Q: What does anisotropic Eliashberg theory in PBEsol give for LuZrTcZn [P4mm]?
A: The Tc (aniso. Eliashberg) is 0.5 K.

Task: estimate the DFT-r2SCAN result for UNd₂O₆ [#71].
Answer: static εr 24

Task: estimate the DFT-r2SCAN result for Ti3Au2C2 [R-3m].
Answer: lowest principal value of ρe-ph at 300 K from the r2SCAN functional 31.95 μΩ-cm, ρ_max/ρ_min over crystal directions in r2SCAN 2, electrical resistivity due to phonon scattering at 77 K, calculated with Ziman's formula and the r2SCAN functional 6.17 μΩ-cm, phonon-limited TCR at 300 K 0.394 % per K, r2SCAN Drude scattering time τ at 300 K 12.4 fs and plasma energy ħω_p (r2SCAN) 3.21 eV

Task: estimate the r2SCAN+rVV10 result for PbSr₃ [#121].
Answer: average volume per atom 43 Å³/atom

Q: What does DFT-PBE give for AlCuRhLa₅ [#38]?
A: The E_form is -0.3 eV per atom.

Task: estimate the DFT-r2SCAN result for CaSn2O5 [Cmcm].
Answer: electron DOS mass 0.30 mₑ, lightest principal electron mass 0.28 mₑ, effective electron mass mn* in the direction of largest mass 0.36 mₑ, energy of the next band above the CBM at the same k-point, relative to the CBM 2.17 eV, m*_DOS,h 8.62 mₑ and hole effective mass in the lightest direction 1.60 mₑ

Q: What does DFT-HSE06 give for M'-type terbium tantalate (remark: 4f levels left out)?
A: The theoretical energy band gap is 5.7 eV.
When TbTaO4 (C2/c) is measured, the band gap is 4.0 eV (optical transmittance).

Q: What does a calculation of effective masses (r2SCAN on HSE06's structure, without spin-orbit coupling) give for ZnGeAsP [#3]?
A: The average effective mass of holes is 0.33 mₑ, the electron DOS mass is 0.25 mₑ, the lightest principal electron mass is 0.13 mₑ, the effective electron mass mn* in the direction of largest mass is 0.27 mₑ, the energy of the next band above the CBM at the same k-point, relative to the CBM is 0.75 eV and the m*_DOS,h is 0.40 mₑ.

Task: estimate the HSE06, on the structure from r2SCAN result for BiB3O6 [P2/c].
Answer: electronic contribution to the relative permittivity at the HSE06 level 3.26
Experimentally, BiB3O6 (monoclinic, C2) has an electronic permittivity of 3.3 (single crystal, along c, 300 K, polarized IR reflectivity).

Q: What does phonons alone in PBEsol, at 300 K give for sodium zinc antimonide [#129]?
A: The 300 K mean free path of conduction electrons is 4.9 nm.

Q: What does r2SCAN+rVV10 give for PbAs₂Te₄ [#166]?
A: The average volume per atom is 30 Å³/atom.

Q: What does DFT-r2SCAN give for scheelite-type barium molybdate [#88]?
A: The E_form is -2.8 eV per atom.
Measurements on it find a formation enthalpy of -1507.5 kJ/mol (298 K).

Q: What does r2SCAN+rVV10 give for Sn₂K₃GeSb₃ [#156]?
A: The net spin moment is 0.0 μB per atom.

Q: What does DFT-HSE06 give for delafossite cuprous aluminate [#166]?
A: The theoretical energy band gap is 3.5 eV.

Q: What does DFT-r2SCAN give for NbTaB₄ [#63]?
A: The crystal density is 9.57 g cm⁻³, the signed distance to the hull of all other phases (positive above) is 31 meV/atom, the E_coh is 7.25 eV per atom and the DOS(EF) is 0.34 per eV per atom.

Q: What does DFT-r2SCAN give for AgIr2S4 [P2/m]?
A: The spectral width of the transparent region above the lowest plasmon frequency is 0.00 eV, the hyperbolic bandwidth is 0.19 eV, the C* value in CIELAB colour space is 5, the L* colour parameter is 60, the CIE a* is -2 and the CIE b* is -4.

Task: estimate the a learned potential, harmonic, on a structure that the potential relaxed and DFT didn't result for AlInPd₂ [#225].
Answer: minimum optical mode frequency at Γ from a machine-learning force field (MLFF, imaginary modes negative) 112 cm^-1, highest zone-centre mode wavenumber from an ML force field neglecting LO/TO splitting 219 cm^-1, lowest cell-doubling zone-boundary phonon frequency (MLIP, imaginary modes shown as negative) 29 cm^-1, imaginary soft-mode frequency from an ML potential (most negative value, 0 if none) 0 cm^-1, maximum phonon frequency (machine-learning potential) 254 cm^-1 and ⟨ωph⟩ (ML potential) 140 cm^-1

Q: What does r2SCAN+rVV10 give for BaLiSb [#187]?
A: The net spin moment is 0.0 μB per atom.

Task: estimate the DFT-r2SCAN result for Na₃SeO₄F [#215].
Answer: average volume per atom 14 Å³/atom

Task: estimate the G0W0@r2SCAN result for LiPHF₅ [#1].
Answer: theoretical direct–fundamental quasiparticle gap difference (G₀W₀, electron–hole interaction neglected) 0.02 eV

Q: What does DFT-PBEsol give for WNb₂ [#139]?
A: The logarithmic average phonon frequency ω_log is 15.0 meV, the London magnetic penetration depth of the defect-free crystal is 32 nm, the coherence length ξ of the defect-free superconductor is 300 nm, the Fermi-surface variation of the superconducting energy gap Δ is 55 % and the electron–phonon coupling constant times mean square phonon energy is 208 meV².

Q: What does r2SCAN+rVV10 give for Tl2Se [I422]?
A: The E_form is -0.4 eV per atom.
As measured, Tl2Se (phase not stated) has a formation enthalpy of -94.1 kJ/mol, or -0.325 eV/atom (298.15 K).

Task: estimate the DFT-PBEsol result for Cu₂ThSi₂ [#139].
Answer: crystal density 8.53 g cm⁻³ and DOS(EF) 0.28 per eV per atom

Task: estimate the DFT-r2SCAN result for Pd₇Eu₄Ge₆ [#229].
Answer: net spin moment 0.0 μB per atom